Calculations on B14Mg3Si2 in Pm with HSE06 yield a calculated smallest direct gap of 0.95 eV.
Calculations on Cu11GdO16P4 in Pm with HSE06 yield a calculated smallest direct gap of 0.13 eV.
Calculations on Mg2PdTe2 in I-42d with HSE06 yield a calculated smallest direct gap of 0.60 eV and a calculated E_gap with SO coupling of 0.47 eV.
With HSE06, we obtain for AlAs2CuRb2 in Ibam a calculated smallest direct gap of 1.38 eV and a calculated E_gap with SO coupling of 1.31 eV.
With HSE06, we obtain for MgO5Zr2 in Cmcm a calculated smallest direct gap of 6.16 eV.
Experimentally, BP (F-43m) has a smallest direct gap of 4.25 eV (film, photo- and electroreflectance). Calculations on wurtzite BP in P63mc with HSE06 yield a calculated smallest direct gap of 3.62 eV.
In the lab, CaF2 (Fm-3m) shows a smallest direct gap of 12.1 eV (far-UV reflectance). Calculations on calcium fluoride (CaF2) in P4_2/mnm with HSE06 yield a calculated smallest direct gap of 8.98 eV.
With HSE06, we obtain for thallium(III) phosphate (TlPO4) in Pnma a calculated smallest direct gap of 3.03 eV and a calculated E_gap with SO coupling of 2.86 eV.
In the lab, In0.75Ga0.25P (P63mc) shows a band gap of 1.6 eV (nanostructure, 10 K, photoluminescence assigned to band-to-band emission). With HSE06, we obtain for In3GaP4 in P-4m2 a calculated smallest direct gap of 1.58 eV and a calculated E_gap with SO coupling of 1.55 eV.
Calculations on Al2AsSb in P-4m2 with HSE06 yield a calculated smallest direct gap of 1.33 eV and a calculated E_gap with SO coupling of 1.14 eV.
Calculations on Si6P2S9 in C2 with HSEsol yield a calculated smallest direct gap of 3.03 eV, a mass per unit volume of 2.50 g/cm³ and an energy above the convex hull of competing phases of 62 meV/atom.
With HSE06, we obtain for In2ThBr6 in C2/c a calculated smallest direct gap of 3.61 eV and a calculated E_gap with SO coupling of 3.50 eV.
Experiment gives Zn2Ti3O8 (P4332) a density of 4.52 g/cm³ (ordered spinel, X-ray density). Calculations on Zn2Ti3O8 in P4332 with HSE06 yield a calculated smallest direct gap of 4.49 eV, a mass per unit volume of 4.53 g/cm³ and an energy above the convex hull of competing phases of -13 meV/atom.
Calculations on Br6Cl26Mg15Os in C2/m with HSE06 yield a calculated smallest direct gap of 3.75 eV and a calculated E_gap with SO coupling of 3.46 eV.
Calculations on BGa5O9 in Cmc2_1 with HSE06 yield a calculated smallest direct gap of 5.19 eV, a calculated E_gap with SO coupling of 5.13 eV, a mass per unit volume of 4.55 g/cm³ and an energy above the convex hull of competing phases of -10 meV/atom.
When As2S3 (phase not stated) is measured, the smallest direct gap is 2.8 eV (single crystal, absorption). Calculations on arsenic(III) sulfide (As2S3) in Pmn2_1 with HSE06 yield a calculated smallest direct gap of 3.05 eV.
Calculations on HfO6Sn2 in P4_2/mnm with HSE06 yield a calculated smallest direct gap of 4.15 eV and a calculated E_gap with SO coupling of 4.16 eV.
Calculations on KMn2(PO4)3 in R-3 with r2SCAN+U yield a calculated smallest direct gap of 2.00 eV.
With HSE06, we obtain for B4Gd2O9 in P-1 a calculated smallest direct gap of 7.28 eV.
Calculations on BaSe2Sr3Te2 in R3m with HSE06 yield a calculated smallest direct gap of 3.05 eV.
With HSE06, we obtain for HgBe4Te5 in C2 a calculated smallest direct gap of 2.44 eV and a calculated E_gap with SO coupling of 2.11 eV.
Calculations on CdO6PbTe in P312 with r2SCANh yield a calculated smallest direct gap of 2.45 eV, a mass per unit volume of 7.52 g/cm³ and an energy above the convex hull of competing phases of 32 meV/atom.
Calculations on TaW2MoTcO15 in P-1 with HSE06 yield a calculated smallest direct gap of 2.77 eV.
With HSE06, we obtain for HgBe2Te3 in Pmn21 a calculated smallest direct gap of 1.60 eV and a calculated E_gap with SO coupling of 1.49 eV.